r2SCAN meta-GGA gives ScFeCr₂O₆ (R3) (remark: not the ground state) an onset of strong absorption (10 per μm) of 2.742 eV, a reflectance at 589 nm of 20.73 %, a refractive index at 589 nm of 2.672, an extinction coefficient at 589 nm of 0.000, a refractive index at 193 nm of 2.098 and an extinction coefficient at 193 nm of 1.429.
PET-MAD-S 1.6 (machine-learned potential) predicts that Mo6SnGa (P4/mmm) (remark: without LO-TO splitting) has a highest zone-center phonon of 251 cm-1.
LAK gives Ag₂CdSiS₃Te (Cm) an electron effective mass of 0.20 m_e.
MACE-MPA-0 (machine-learned potential) gives Co₈ZnInAl₆ (Fmmm) a lowest optical phonon at the zone centre (negative if imaginary) of 91.76 cm⁻¹.
r2SCAN meta-GGA gives Ag₄In₃ (I4/mmm) (pressure: 5 GPa) a change in volume of -5.645 %.
r2SCAN meta-GGA gives Cu₇Cd (Fm3̄m) a lattice constant a of 7.383 Å, a density of 9.195 g/cm³, a mean distance to the nearest neighbour of 2.610 Å, a shortest distance from Cu to its first shell of neighbours of 2.610 Å and a longest distance from Cu to its first shell of neighbours of 2.610 Å.
r2SCAN meta-GGA gives In₄AlAs₂Sb₃ (Imm2) a lattice constant a of 4.452 Å, a lattice constant b of 4.471 Å, a lattice constant c of 31.31 Å, a density of 5.335 g/cm³ and a mean distance to the nearest neighbour of 2.702 Å.
DFT-LDA gives ordered Hf₀.₁₂₅Ti₀.₈₇₅O₂ (P1) (uniaxial strain ε = -2% along [001]) a calculated smallest direct gap of 2.253 eV.
DFT (PBEsol) predicts that Co6SiGe3 (Cm) (-2.4% uniaxial strain along [001]) has a volume of 12.0 Å³/atom.
r²SCAN+SOC predicts that Ag₂Te₃ (Immm) has a volume of 28.9 Å³/atom.
rMS-RPBEl predicts that CrH3 (Pm-3m) has a calculated band gap of 0.00 eV.
rVV10 gives CH₂ClI (Pna2₁) (pressure: 2 GPa) a lowest optical phonon at the zone centre (negative if imaginary) of 19.18 cm⁻¹.
DFT (PBEsol) predicts that Ce₃Pt₄Ge₂Si₂ (Immm) has a longest distance from Ge to its first shell of neighbours of 2.464 Å.
r2SCAN meta-GGA gives Fe₂Ru₂Pt₄Ni₅ (Cm) a formation energy of -0.04 eV/atom.
HSE06 hybrid DFT gives MoAsP (Pca2₁) (-1% biaxial strain parallel to (001)) a density of states within about 0.4 eV of the Fermi level of 0.129 states/eV per atom, an energy relative to the unstrained cell of 3.631 meV/atom and a mean in-plane stress, positive in tension of -3.839 GPa.
PBEsol+DMFT predicts that Ca₂V₃O₈ (C2/m) (+1.5% equibiaxial strain in (001), other strain components zero) has a largest lasting moment of a d shell in the paramagnet of 0.998 μB and a largest instantaneous moment of a d shell of 1.564 μB.
r²SCAN+D3(BJ) predicts that Rb₆H₄ClF (C2/m) has a volume of 27.1 Å³/atom.
HSE06 hybrid DFT gives elemental tantalum (Ta) (Im3̄m) a calculated band gap of 0.00 eV. In the lab, Ta (Im-3m) shows a band gap of 0 eV (a metal, no gap).
r²SCAN+D3(BJ) gives Sc₂S₂Se (R3̄m) a bulk modulus of 40 GPa.
HSE06 hybrid DFT predicts that V₅Al₂C₃ (R3̄m) has a formation energy of -0.66 eV/atom.
revM06 gives CeNF (R3̄m) a calculated band gap of 4.29 eV.
r²SCAN+D3(BJ) gives C6H4Br2O2Se (Pc) a calculated smallest direct gap of 3.223 eV.
r2SCAN meta-GGA gives CaNi₃O₄ (Pm3̄n) a volume of 9.9 Å³/atom.
vdW-DF2 gives CoNi2 (C2/m) (-1% uniaxial strain along [010]) a density of states within about 0.2 eV of the Fermi level of 1.052 states/eV per atom, a spin polarisation near the Fermi level of -70.95 % and a largest spin moment on one atom of 1.592 μB.
RS-DDH gives C₇H₈N₄S (P2₁) a calculated smallest direct gap of 5.149 eV.
r²SCAN-L predicts that K2BaIrO5 (Immm) (at 4 GPa) has a density of states within about 0.2 eV of the Fermi level of 0.695 states/eV per atom.
MS-PBEl gives Fe2AlB2 (Cmmm) (+1.2% uniaxial strain along [100]) a magnetic moment of 0.57 μB/atom. When unstrained Fe2AlB2 (orthorhombic Fe2AlB2 type, Cmmm) is measured, the saturation moment per atom is 0.5 μB (powder, SQUID magnetometry).
B3LYP gives Ba₂TiSnO₆ (Fm3̄m) a calculated smallest direct gap of 4.975 eV.
PET-OMat-S (machine-learned potential) predicts that Mg₂ScAg (I4/mmm) has a bulk modulus of 52 GPa.
PET-OMAD-S (machine-learned potential) predicts that In₅GaAs₄Sb₂ (P3m1) has a lowest optical phonon at the zone centre (negative if imaginary) of 24.57 cm⁻¹.
EV93 gives VCrIr₆ (P4/mmm) a density of states within about 0.2 eV of the Fermi level of 0.717 states/eV per atom, a spin polarisation near the Fermi level of 38.79 % and a largest spin moment on one atom of 1.954 μB.
r2SCAN meta-GGA gives LaMnAl₆ (P4/mmm) (antiferromagnetic order between adjacent (110) planes) a volume of 19.6 Å³/atom.